| Formula | Symmetry | System | Method | Volume [Å³/atom] | lab value |
|---|---|---|---|---|---|
| Sr2Fe2Ni5F18 | P-1 | - | PBE+U | 12.6 | - |
| orthorhombic ClIn | Cmcm | +2.4% uniaxial strain along [010] | PBEsol | 27.9 | unstrained ClIn (P213): volume 29.56 Å³/atom (diffraction) |
| cubic perovskite AlO₃Y | - | - | PBE | 10.3 | AlO3Y (P63/mmc): volume 12.34 Å³/atom (diffraction) |
| Hf3SnS8 | P-4m2 | - | PBE | 21.1 | - |
| tetragonal Cu₆InSn | P4/mmm | +1% biaxial strain in the (001) plane | PW91 | 14.7 | - |
| Na2MnZnSb2 | P-4m2 | - | PBE | 24.5 | - |
| La2TiMnO7 | Cmc21 | - | PBE+U | 12.6 | - |
| Mg2SnO4 | Pbam | - | rigid-ion Morse (force field) | 11.2 | - |